Calculated properties

With BEEF-vdW, we obtain for β1-trinickel silicide a bulk modulus of 203 GPa.
With revPBE+D3, Reuss's bound, as under hydrostatic pressure, we obtain for smithsonite (ZnCO3) (R-3c) a bulk modulus of 118 GPa. Measurements on it find a bulk modulus of 124 GPa (compression equation of state).
Calculations on reedmergnerite (NaSi3BO8) with BEEF-vdW, Reuss's bound, as under hydrostatic pressure yield a bulk modulus of 70 GPa. In the lab, NaSi3BO8 (P-1) shows a bulk modulus of 69 GPa (reedmergnerite, single crystal, high-pressure X-ray diffraction).
Calculations on BaV2O6·H2O (P212121) with PBEsol, Reuss's bound at 300 K, on the crystal relaxed again in that yield a bulk modulus of 28 GPa.
With r²SCAN0, we obtain for LiCrGe2O6 (P21/c) a bulk modulus of 115 GPa.
With PBE0, we obtain for cubic scandium oxide (Ia-3) a bulk modulus of 184 GPa. In experiments on Sc2O3 (Ia-3), the bulk modulus is 188 GPa (isothermal).
With MS2, we obtain for monoclinic niobium triselenide (P2_1/m) a bulk modulus of 28 GPa.
Calculations on hexagonal WC (P-6m2) with optB86b-vdW yield a bulk modulus of 396 GPa. Experiment gives it a bulk modulus of 439 GPa (hexagonal).
Calculations on CsCl-type cesium iodide (Pm-3m) with PET-OMAD, Reuss's bound at 300 K, on a structure that the potential relaxed and DFT didn't yield a bulk modulus of 10 GPa. Experiment gives it a bulk modulus of 12.5 GPa (CsCl type, 300 K, adiabatic, from measured single-crystal constants, ultrasonic pulse).
With DFT-PBE, we obtain for L12 Cu3Au a bulk modulus of 142 GPa. When Cu3Au (Pm-3m) is measured, the bulk modulus is 152 GPa.
With SCAN, Reuss's bound, as under hydrostatic pressure, we obtain for orthorhombic antimony trisulfide a bulk modulus of 24 GPa. When it is measured, the bulk modulus is 27.2 GPa (300 K, synchrotron powder XRD).
Calculations on α-Al2O3 (R-3c) with DFT (r2SCAN) yield a bulk modulus of 259 GPa. Experiment gives Al2O3 (R-3c) a bulk modulus of 252 GPa (corundum).
Calculations on 1T-vanadium diselenide (P-3m1) with rev-vdW-DF2 yield a bulk modulus of 41 GPa. When it is measured, the bulk modulus is 46.5 GPa (1T trigonal, 300 K, high-pressure powder x-ray diffraction).
With DFT (r2SCAN), we obtain for baryte (barium sulfate) a bulk modulus of 59 GPa. Measurements on it find a bulk modulus of 58.9 GPa (barite).
Calculations on wurtzite cadmium sulfide with hybrid DFT (HSE06) yield a bulk modulus of 59 GPa. Experiment gives it a bulk modulus of 64.3 GPa.
Calculations on wurtzite ZnS (P63mc) with DFT-PBEsol yield a bulk modulus of 79 GPa. Experiment gives it a bulk modulus of 76.4 GPa (single crystal).
With DFT-PBE, we obtain for calcium magnesium orthosilicate olivine a bulk modulus of 99 GPa. Measurements on CaMgSiO4 (Pnma) find a bulk modulus of 113 GPa (monticellite, 300 K).
Calculations on TiP-type molybdenum monocarbide with AM05 yield a bulk modulus of 362 GPa.
Calculations on TbPO4 (I41/amd) with SCAN yield a bulk modulus of 152 GPa.
Calculations on TaV2 Laves phase (Fd-3m) with r²SCAN+rVV10 yield a bulk modulus of 213 GPa. In the lab, it shows a bulk modulus of 200 GPa (C15, at low temperatures).
With optB88-vdW, we obtain for orthorhombic sodium nitrite (Imm2) a bulk modulus of 30 GPa. Experiment gives it a bulk modulus of 21.9 GPa (single crystal, diamond-anvil single-crystal XRD).
With BLYP, Reuss's bound, as under hydrostatic pressure, we obtain for orthorhombic cadmium orthosilicate (Fddd) a bulk modulus of 90 GPa. Experiment gives it a bulk modulus of 119.5 GPa (by diffraction, on a single crystal).
Calculations on orthorhombic lithium gallate (Pna2_1) with revPBE yield a bulk modulus of 79 GPa.
With DFT (r2SCAN), we obtain for Ti2AlC MAX phase (P6_3/mmc) a bulk modulus of 147 GPa. Experimentally, Ti2AlC (P63/mmc) has a bulk modulus of 144 GPa (polycrystal, ultrasonic speeds of sound).
Calculations on zircon (ZrSiO4) with BLYP yield a bulk modulus of 194 GPa. In experiments on it, the bulk modulus is 227 GPa (zircon).
With AM05, under hydrostatic pressure, we obtain for chalcopyrite copper gallium sulfide a bulk modulus of 85 GPa. Experiment gives it a bulk modulus of 94 GPa (chalcopyrite).
Calculations on rhombohedral antimony with BEEF-vdW yield a bulk modulus of 24 GPa. As measured, it has a bulk modulus of 38.3 GPa (298 K, isothermal).
With vdW-DF2, we obtain for diaspore (AlO(OH)) (Pnma) a bulk modulus of 130 GPa. In experiments on it, the bulk modulus is 145.3 GPa (ultrasonics by Haussühl).
With MS2, Reuss's bound, as under hydrostatic pressure, we obtain for zircon-type LuPO4 (I41/amd) a bulk modulus of 159 GPa. As measured, it has a bulk modulus of 184 GPa (powder, high-pressure X-ray diffraction).
Calculations on NbN (Fm-3m) with DFT (r2SCAN) yield a bulk modulus of 325 GPa. In the lab, NbN (Fm-3m) shows a bulk modulus of 319 GPa (on a polycrystal).
Calculations on c-boron nitride with r²SCAN+D4 yield a bulk modulus of 397 GPa. Measurements on it find a bulk modulus of 369 GPa (cubic).
With revPBE, we obtain for bcc lithium a bulk modulus of 13 GPa. In the lab, it shows a bulk modulus of 11.5 GPa (compressibility).